BiSb3Te6 (No. 8), neutral Sb-site vacancy (site 2 of 3), 30-atom simulation cell, with respect to the elemental phases | PBE+D3(BJ) | formation enthalpy: 1.71 eV
Li3Al2 (R-3m) | PET-OMAD-S (machine-learned potential) | formation energy: -0.18 eV atom⁻¹
ordered Si1.5Sn0.5C (11-20) surface (No. 156), 3.5 Å thick film | r2SCAN | electronic density of states near the Fermi level (within about 0.2 eV): 0.405 states/eV per atom
Ge2Si6VW3 (No. 12) | PBEsol | lattice parameter a: 7.900 angstrom | b: 4.545 angstrom | lattice parameter c: 9.068 angstrom
ordered Ge0.75Si0.25 (No. 8) | PBE | theoretical widest DOS gap near the Fermi level E_F: 0.352 eV | theoretical energy gap between occupied and unoccupied states: 0.352 eV
Co2NbS2Sb (No. 31), neutral S-site vacancy (next to 3 Co and 1 Nb), supercell of 24 atoms | PBEsol | average displacement of first-nearest-neighbor atoms away from the defect site: -0.073 angstrom | largest displacement magnitude among host-lattice atoms: 0.136 angstrom
GeSiO4 (C2221), (110) surface, 15.0 Å film | MACE-MPA-0 (machine-learned potential) | specific surface energy: 0.92 J/m2
HgMnTe2 (11-20) surface (No. 160), 6.8 Å thick film | PBEsol (remark: not the ground state; doubtful) | electronic density of states near the Fermi level (within about 0.2 eV): 0.172 states/eV per atom | spin polarization P close to the Fermi level: -43.95 %
BrCo2P (11-20) surface (No. 187), 8.0 Å thick film | MACE-MPA-0 (machine-learned potential) | specific surface energy: 0.39 J/m2
Al2S3 (No. 167), neutral S antisite on the Al site, supercell of 30 atoms, under sulfur-rich conditions | revPBE (remark: doubtful: it includes the strain energy of another functional's geometry) | formation enthalpy: 2.94 eV
S3Sb2 (No. 12) | HSE06@PBE | theoretical lowest direct bandgap: 1.580 eV [experiment: S3Sb2 (Pnma): smallest direct gap = 1.72 eV (single crystal, direct, optical absorption)]
niningerite (MgS), (001) surface plane, 15.5 Å thick film | PBE | specific surface energy: 0.40 J/m2
ordered Sn0.5Ge0.25Si0.25 (11-20) surface (No. 160), 8.6 Å film with H-terminated surfaces | RPBE | CBM depth below vacuum: 3.67 eV
Ge2IrNiPd2 (No. 11), neutral Ir antisite on the Pd site (7-fold site), supercell of 24 atoms | LDA | electronic density of states near the Fermi level (within about 0.4 eV): 0.480 states/eV per atom
InN6Sc5 (No. 10), neutral Sc-site vacancy (site 2 of 3), supercell of 24 atoms | PBEsol0 (remark: doubtful: the moment doesn't fit the electron count, so bands are partly filled on this k-mesh) | theoretical widest DOS gap near the Fermi level E_F: 1.560 eV | theoretical energy gap between occupied and unoccupied states: 0.000 eV | total spin magnetic moment of the cell: 1.5 Bohr magnetons | maximum local spin moment: 0.326 Bohr magnetons
ordered BiSbS1.5Se1.5 (No. 8), neutral Se antisite on the Bi site (next to 3 S and 3 Se), 30-atom simulation cell, with respect to the elemental phases | SevenNet-0+D3(BJ) (machine-learned potential) | formation enthalpy: 1.29 eV
Sb2Se2Te, As substituting for Te in a sheet, 1 in 7 | HSE06 (remark: doubtful: the k-points may have missed a band edge, or a crossing of bands) | IP: 5.87 eV
ordered InP0.5As0.5 (11-20) surface (No. 160), 8.5 Å thick film | PBEsol | CBM depth below vacuum: 4.03 eV
ordered Ba0.5Sr0.5Si2 (100) surface (No. 119), 4.5 Å thick film | vdW-DF-cx | theoretical energy gap: 0.00 eV
AsO5Ta (No. 15) | MACE-MPA-0 (machine-learned potential) (remark: doubtful: it relaxed to a cell whose proportions differ from the given one's by over 8%) | formation energy: -2.20 eV atom⁻¹
ZrRuN2 (R-3m) | PBEsol | theoretical energy gap: 0.32 eV
FeLiO4V (No. 63) | PBEsol | net magnetic moment μ: 0.57 μB per atom
CdCuGe (010) surface (No. 46), 12.7 Å thick film | PBEsol | WF: 4.38 eV
ordered Sr0.25Ca0.75CdBr4, nanosheet | LDA (remark: doubtful: it includes the strain energy of another functional's geometry) | E_mix (reference: CaCdBr4 and SrCdBr4 sheets of the same type): 0.575 meV atom⁻¹
I2MoP2Re (No. 26) | rev-vdW-DF2 | formation energy: -0.03 eV atom⁻¹
ordered SnS1.5Se0.5 (No. 44), substitutional As on the S site (site 2 of 3), 1 in every 12 substituted | PBE (remark: doubtful) | total spin magnetic moment of the cell: 0.333 Bohr magnetons | maximum local spin moment: 0.165 Bohr magnetons
AsNbSi (100) surface (No. 129), 8.8 Å thick film | PBE+SOC | theoretical energy gap: 0.00 eV [experiment: bulk AsNbSi (PbFCl type, P4/nmm): band gap = 0 eV (a metal, no gap)]
GaInN4ScY (No. 10), neutral Y-site vacancy, supercell of 32 atoms | PBEsol | average displacement of first-nearest-neighbor atoms away from the defect site: 0.104 angstrom | largest displacement magnitude among host-lattice atoms: 0.301 angstrom
pyrite-type As2Pd | LDA | V/N: 17.6 Å³ per atom [experiment: volume = 17.81 Å³/atom (diffraction)]
CuO2Zn (11-20) surface (No. 156), 4.8 Å thick film | PBE+U | theoretical energy gap: 0.00 eV
Al3NbTi2 (No. 164) | PBEsol | theoretical energy gap: 0.00 eV
Mn2RuPtP2 (Pmn21), (100) surface, 5.4 Å film | PBEsol | average nearest-neighbor distance: 2.330 angstrom | z_max − z_min of the slab's atomic positions: 4.218 angstrom | separation of the closest pair of atoms: 2.243 angstrom